Computed values

CaGa₂ (P6₃/mmc), at 1 gigapascals / PBE / ΔV/V_0 -2.023 %
ordered Mg₀.₂₅Cd₀.₇₅S₀.₅Se₀.₅ (P3m1) / HSE06@PBE / calculated bandgap 1.8 eV
Na₃ScI₆ (Fm3̄m) / PBE / mean atomic volume 43 Å³/atom
InGaO₃ (R32), (0001) in-plane biaxial strain of +2%, no out-of-plane cell relaxation / PBEsol / total energy per atom referenced to zero strain 12.34 meV per atom / average in-plane stress (tensile positive) 8.874 GPa
Ag₂CuAl (I4̄m2) / r²SCAN+D3(BJ) (remark: doubtful: it includes the strain energy of another functional's geometry) / formation energy per atom 0.0 eV per atom
FeCo₂Pt (Pmm2), uniaxial strain ε = +2.4% along [010] / r2SCAN / net spin moment 1.7 μB/atom
MoSe₃ (P2₁/m) / rVV10 (remark: without LO-TO splitting) / highest optical phonon frequency at Γ 350 1/cm
K₂FeNb₅O₁₅ (Cmmm) / PBE+U / maximum atom-resolved spin moment 4.270 μB
In2Al2As2SbP (Pm), +1% biaxial strain in the (100) plane / PBE / maximum first-shell bond length around phosphorus 2.643 Å / ε_⊥ (normal to the (100) plane) -1.006 %
ThPt5 (P6/mmm) / PET-OMat-S (machine-learned potential) / C44 75.13 GPa / ν_VRH 0.328 / longitudinal wave speed c_L in a polycrystal 4.061 km s⁻¹ / transverse elastic wave velocity in the polycrystal 2.056 km s⁻¹ / Θ_D (elastic) 258.3 K
Fe₂Pd₃Ag₃ (P4mm), constrained to the Fe₂Co₃Ag₃ lattice / LAK (remark: doubtful) / electron spin polarization in an energy window around E_F -60.46 %
ordered ZnSe₀.₅Te₀.₅ (P2), under biaxial strain of -1.2% in the (100) plane / PBEsol / mean atomic volume 22 Å³/atom
Ge₂SbGaSe₅ (P3m1) / PET-MAD-S 1.6 (machine-learned potential) (remark: doubtful: it includes the strain energy of another functional's geometry) / formation energy per atom -0.3 eV per atom
HfNbTi₂O₈ (Pmmm), (001) in-plane biaxial strain of -3.6%, no out-of-plane cell relaxation / PBEsol / density of states within about 0.4 eV of the Fermi energy 0.352 states/eV per atom / total energy per atom referenced to zero strain 64.84 meV per atom / average in-plane stress (tensile positive) -27.60 GPa
Ba4Bi3 (I-43d), -0.75% biaxial strain in the (111) plane / CHGNet 0.3.0 (machine-learned potential) / mean atomic volume 45 Å³/atom; vs observed: unstrained Ba4Bi3 (I-43d): volume 41.94 Å³/atom (diffraction)
ZnSiN2 (R3m), +1.6% biaxial strain in the (0001) plane, other dimensions held / PET-OMAD-S (machine-learned potential) / total energy per atom referenced to zero strain 6.966 meV per atom / average in-plane stress (tensile positive) 6.550 GPa
VSe₂, two-dimensional crystal, uniaxially strained by -0.5% along a shortest lattice vector / PBE (remark: not the ground state; doubtful) / net spin moment 0.2 μB/atom
CdSiP2 (I-42d) / r2SCAN / mean atomic volume 21 Å³/atom
β-Ge3N4 (P63/m), +1.2% biaxial strain in the (0001) plane / PBEsol / average in-plane stress (tensile positive) 4.812 GPa
ZnPbO₂, two-dimensional crystal / PBE / mean nearest-neighbor separation 2.115 Å / geometric thickness (center to center of the outermost atoms) 1.634 Å / a 3.993 Å / mean Zn-site bond distance (CN = 4) 2.040 Å
MoSSe (P3̄m1), under biaxial strain of -4.5% in the (0001) plane / LDA / mean atomic volume 17 Å³/atom
InAl3As4 (R3m), +1.6% biaxial strain in the (0001) plane / PBE / ε_⊥ (normal to the (0001) plane) -0.783 %
In2ScN3 (Cmc21) / PET-OMat-S+D3(BJ) (machine-learned potential) / arithmetic mean of the Voigt and Reuss shear moduli 47.99 GPa / Hill-averaged Young's modulus 128.2 GPa / ν_VRH 0.336 / longitudinal wave speed c_L in a polycrystal 5.812 km s⁻¹ / transverse elastic wave velocity in the polycrystal 2.889 km s⁻¹ / Θ_D (elastic) 389.3 K
Ag6AlPb (Pmm2) / MACE-MPA-0 (machine-learned potential) / frequency of the lowest Γ-point optical mode (negative values denote imaginary frequencies) 38.18 1/cm
Cd₅PbS₆ (Cm) / PET-OMat-S (machine-learned potential) / formation energy per atom -0.6 eV per atom
InS, two-dimensional crystal, ε_biax = +1.5% in plane / PBEsol / total energy per atom referenced to zero strain 3.381 meV per atom / average in-plane stress σ_2D (+ tensile, − compressive) 1.148 N/m
RhCo (R3̄m) / PBEsol / mean atomic volume 12 Å³/atom
Na₂Mg₂CS (Pmm2) / PBEsol / mean atomic volume 21 Å³/atom
ZrGeO₄ (Cmmm), uniaxial strain ε = +1% along [100] / mBJ / calculated bandgap 2.9 eV
Y₂AgGa (P4/mmm), at 6 gigapascals / MACE-MPA-0 (machine-learned potential) / mean atomic volume 22 Å³/atom
OsPt2 (Immm) / PET-OMat-S (machine-learned potential) (remark: without LO-TO splitting) / highest optical phonon frequency at Γ 168 1/cm
ordered Hg₀.₂₅Zn₀.₇₅Se₀.₅Te₀.₅ (Pmm2) / r2SCAN / mean atomic volume 27 Å³/atom